Calculated properties

## Ta2Nb2Pt (Cm)
DFT (r2SCAN) results
volume: 17.4 A^3/atom

## zinc-blende cadmium sulphide, ε_[001] = +1%, uniaxial
Stillinger-Weber (force field) results
volume: 25.0 A^3/atom
measured: unstrained CdS (F-43m): volume 24.81 Å³/atom (diffraction)

## ordered Ga0.4Al0.6P (R3m), under an applied pressure of 4 GPa
DFT (r2SCAN) results
volume: 19.6 A^3/atom

## Tl2AlGaS4 (I-42m)
DFT (LDA) results
volume: 22.8 A^3/atom